DFT results

PtTa2S4Se2 (C2/m, monoclinic), pressurized to 6 GPa; r2SCAN+D3(BJ); volume: 18 Å³ per atom
Ti2TaNbCo12 (P4/mmm), +1.6% uniaxial strain along [100], other dimensions held; MS1; density of states within about 0.4 eV of the Fermi level: 0.652 states/eV per atom
CO2 (Cmce); GAM (remark: doubtful: it includes the strain energy of another functional's geometry); energy relative to the R-3c structure: -1.23 meV/atom
PbGe2Si3N8 (Pm, monoclinic); PBEsol; mean electron mass: 0.44 electron masses
Cu2ZrO3 (P2_1/m, monoclinic); r2SCAN+D3(BJ); energy of formation: -1.9 eV per atom
Mn6Si (R-3m, rhombohedral); HSEsol (remark: doubtful: the run may have ended in a false, metastable or unconverged electronic or spin state); density of states within about 0.2 eV of the Fermi level: 0.335 states/eV per atom; spin polarisation near the Fermi level: -28.35 %; largest spin moment on one atom: 4.193 μB
vanadium(IV) selenide (R3m, rhombohedral), pressurized to 0.5 GPa; rev-vdW-DF2; net moment: 0.3 μB per atom
Ti3Sn (Pm-3m, cubic); HISS; calculated band gap: 0.0 eV
V3Se4 (P-1, triclinic), uniaxial strain ∥ [100]: +0.75%; r2SCAN; net moment: 0.0 μB per atom
CaTiSeO6 (P312, trigonal); PBEsol; mean electron mass: 0.67 electron masses
Ga2TeS (P4/mmm), at 1 GPa; r2SCAN; density of states within about 0.2 eV of the Fermi level: 0.322 states/eV per atom; mean Fermi velocity: 9.368 10⁵ m/s
bunsenite (nickel monoxide), biaxially strained by +0.8% in the (001) plane; WC (remark: not the ground state); density of states within about 0.2 eV of the Fermi level: 0.709 states/eV per atom; mean Fermi velocity: 3.065 10⁵ m/s; spin polarisation near the Fermi level: -5.48 %; largest spin moment on one atom: 1.299 μB [lab value: unstrained NiO (Fm-3m): ordered moment = 2.2 μB (for Ni, 300 K, magnetic X-ray scattering)]
Ti4O5 (I4/m, tetragonal), ε = +3% along [001], all other strain components zero; HSE06; density of states within about 0.2 eV of the Fermi level: 0.249 states/eV per atom; energy relative to the unstrained cell: 12.77 meV/atom; uniaxial stress, positive in tension: 13.13 GPa
Pb3SnS4 (P-1, triclinic), C2/m ordering, 42% unlike pairs; HSEsol; calculated band gap: 0.4 eV
Ru2As3P (Pm, monoclinic), +2.4% biaxial strain in (001), no Poisson relaxation; PET-OMAD-S (machine-learned potential); energy relative to the unstrained cell: 20.01 meV/atom; mean in-plane stress, positive in tension: 7.894 GPa
Ag7Au2 (I4/mmm, tetragonal); PBEsol; volume: 17 Å³ per atom
LaLuAl2O6 (P4/mmm, tetragonal), pressurized to 3 GPa; SCAN0; calculated band gap: 5.8 eV
SiGe (Pnnm, orthorhombic); PBEsol; volume: 21 Å³ per atom
scandium orthoaluminate (P6_3/mmc, hexagonal); LDA; lowest optical phonon at the zone centre (negative if imaginary): -52.17 cm⁻¹
HfTi3Se8 (C2/m, monoclinic); r2SCAN; volume: 23 Å³ per atom
TaWHf2C4 (C2/m); PBEsol (remark: without LO-TO splitting); top optical phonon: 703 cm⁻¹
TbPtSb (F-43m, cubic); PBEsol; net moment: 2.0 μB per atom
Zn3Lu4Ga (P4/mmm, tetragonal); PET-OMAD-S (machine-learned potential); energy of formation: -0.5 eV per atom
CoCuAl (Imma, orthorhombic); PBEsol; volume: 12 Å³ per atom
CeNi (Cmcm, orthorhombic), uniaxial strain ∥ [010]: -0.5%; r2SCAN; longest distance from Ce to its first shell of neighbours: 3.091 Å
Ag2AuAl (P4/mmm, tetragonal); SCAN (remark: doubtful: it includes the strain energy of another functional's geometry); energy of formation: -0.1 eV per atom
TiAlMo5 (Fmm2), at 1.5 GPa; LDA; density of states within about 0.2 eV of the Fermi level: 0.709 states/eV per atom
Co2CuSn (Fm-3m); LDA; density of states within about 0.2 eV of the Fermi level: 0.785 states/eV per atom; mean Fermi velocity: 2.650 10⁵ m/s
B2 WMo (Pm-3m), +1% biaxial strain in the (001) plane; PBEsol (remark: without LO-TO splitting); top optical phonon: 185 cm⁻¹
BaFeRhO6 (P312); PBEsol (remark: doubtful); energy of formation: -1.5 eV per atom
C3I3N3 (R-3c, rhombohedral), pressurized to 3 GPa; optB88-vdW; calculated smallest direct gap: 2.179 eV
Te2AsPCl2 (Cm, monoclinic); PET-MAD-S 1.6+D3(BJ) (machine-learned potential); lowest optical phonon at the zone centre (negative if imaginary): 27.21 cm⁻¹